In experiments on Fe (bcc, Im-3m), the mean surface energy is 2.1 J/m².
Task: estimate the MEAM (force field) result for a Fe(001) slab (Fd3̄m, No. 227) (7.7 Å thick film).
Answer: surface energy per unit area 2.4 J/m^2

Q: What does revPBE give for a Sb substitutional on Zr in ZrSeF₂ (P4/mmm, No. 123) (substitution level 1/8) (remark: doubtful: it includes the strain energy of another functional's geometry)?
A: The ΔE_sub is 5.8 eV.

Q: What does SevenNet-l3i5 (machine-learned potential) give for a Bi substitutional on Ge (next to 4 Si) in SnSi₂Ge₃ (P3m1, No. 156) (substitution level 1/12)?
A: The ΔE_sub is 1.1 eV.

Q: What does RPBE give for a (110) film of FeAl (about 8 Å thick, with Co for the outermost Al)?
A: The vacuum work function is 4.4 eV.

Task: estimate the HSE06 hybrid DFT result for a Cl substitutional on Se (site 1 of 2) in Bi₃Te₂Se (P3m1, No. 156) (substitution level 1/6) (remark: doubtful).
Answer: net spin magnetic moment per cell 0.500 μ_B and maximum local spin moment 0.065 μ_B

Experimentally, WSe2 (P63/mmc) has a band gap of 1.2 eV (n-type).
Q: What does HSE06@PBE give for neutral O at an interstitial site in 2H-WSe₂ (24-atom supercell)?
A: The calculated largest spacing between adjacent energy levels near the Fermi level is 1.218 eV and the calculated occupied-unoccupied gap is 1.218 eV.

Q: What does HSE06 hybrid DFT give for the (110) surface of YScN2 (P4/mmm) (14.2 Å film)?
A: The calculated band gap is 1.1 eV.

When Au (Fm-3m) is measured, the mean surface energy is 1.41 J/m² (near melting point).
Q: What does RPBE give for an Au(001) slab (Fm3̄m, No. 225) (10.2 Å thick film) (remark: doubtful: it includes the strain energy of another functional's geometry)?
A: The surface energy per unit area is 0.6 J/m^2.

Task: estimate the DFT (PBEsol) result for an Y substitutional on Sr in Sr₂HfZrO₆ (I4/m, No. 87) (substitution level 1/6).
Answer: a 5.695 Å, c lattice constant 8.290 Å, doped-site bond distance d_avg, averaged over the 8 nearest neighbours 2.599 Å and relative variation of the volume per atom -1.073 %

Q: What does PET-OMAD-S+D3(BJ) (machine-learned potential) give for HfSn₂S₅Se (Cm, No. 8)?
A: The atomic volume is 21 Å³ per atom.

Task: estimate the r2SCAN meta-GGA result for BiSbSeTe₂ (Pm, No. 6) (remark: doubtful).
Answer: directionally averaged hole effective mass (harmonic mean) 0.180 m0

Task: estimate the DFT (PBEsol) result for a neutral Y monovacancy in YAl₃O₆ (R3, No. 146) (40-atom supercell).
Answer: mean outward relaxation of the nearest neighbours around the defect 0.059 Å and greatest distance moved by any host atom 0.183 Å

In experiments on Si (Fd-3m), the work function is 4.85 eV (single crystal, (001) face, 2x1 reconstructed clean surface).
Task: estimate the DFT-LDA result for a β-tin Si(001) slab (I4₁/amd, No. 141) (8.6 Å thick film).
Answer: vacuum work function 4.9 eV

Q: What does rSCAN give for a 2D slab of ε-InSe (P6̄m2, No. 187) (1L)?
A: The valence band maximum below the vacuum level is 6.3 eV.

Q: What does DFT (PBE) give for TiGeSi2C2Sn2 (P3m1)?
A: The atomic volume is 19 Å³ per atom.

Q: What does DFT (PBE) give for a HfZrO₄(010) slab (P2₁/m, No. 11) (7.1 Å thick film) (remark: doubtful: it includes the strain energy of another functional's geometry)?
A: The surface energy per unit area is 0.9 J/m^2.

Q: What does r2SCAN meta-GGA give for Ba₂SrCaTi₄O₁₂ (I4/mmm, No. 139)?
A: The effective mass of electrons is 0.62 m0.

Q: What does DFT-LDA give for a TaC(110) slab (F4̄3m, No. 216) (10.1 Å thick film)?
A: The avg. NN distance r_NN is 2.028 Å, the distance between the top and bottom atomic planes of the slab is 8.534 Å and the shortest interatomic distance d_min is 1.997 Å.

Task: estimate the PBE+D3 result for a Cu substitutional on Zn in a sheet of ZnGa₂S₄ (substitution level 1/4) (remark: doubtful: the moment doesn't fit the electron count, so bands are partly filled on this k-mesh).
Answer: net spin magnetic moment per cell 0.778 μ_B and maximum local spin moment 0.246 μ_B

When CrCl3 (R-3) is measured, the ordered moment is 2.86 μB (single crystal, for Cr, 5.5 K, single-crystal neutron diffraction).
Q: What does r2SCAN+rVV10 give for rhombohedral CrCl₃?
A: The maximum local spin moment is 2.955 μ_B.

Q: What does DFT (PBE) give for Bi substituting for Ta (site 2 of 2) in Ta2NbWC4 (P3m1) (1 in 8) (remark: doubtful: it includes the strain energy of another functional's geometry)?
A: The ΔE_sub is 7.7 eV.

In experiments on Mg0.5Zn0.5O (alloy), the band gap is 4.5 eV (film).
Q: What does PW91 give for a MgZnO₂(112̄0) slab (P3m1, No. 156) (9.9 Å thick film)?
A: The calculated band gap is 2.1 eV.

Task: estimate the optB88-vdW result for a RuC₂(100) slab (Pmmn, No. 59) (5.1 Å thick film).
Answer: calculated band gap 0.0 eV

Task: estimate the DFT (PBEsol) result for a neutral Si monovacancy (next to 4 Sn) in Sn₃Si₂ (R3̄m, No. 166) (30-atom supercell).
Answer: mean outward relaxation of the nearest neighbours around the defect -0.484 Å and greatest distance moved by any host atom 1.834 Å